Computed values

Li2O (Fm-3m) was studied in optB88-vdW, where its cell volume per atom equals 8 Å3/atom. In the lab, it shows a volume of 8.26 Å³/atom (diffraction).

MnPd (Pm-3m) was studied in PBE0 (remark: in its own antiferromagnetic order), where its magnetization M equals 0.0 μB/atom.

Within LAK, chalcopyrite copper gallium disulfide (I-42d) is found to have a bulk modulus K of 80 GPa. Experiment gives it a bulk modulus of 97 GPa.

Within PBE0, rock-salt lanthanum nitride (Fm-3m) is found to have a unit cell dimension a of 5.290 Å. In experiments on it, a = 5.3 Å (NaCl type).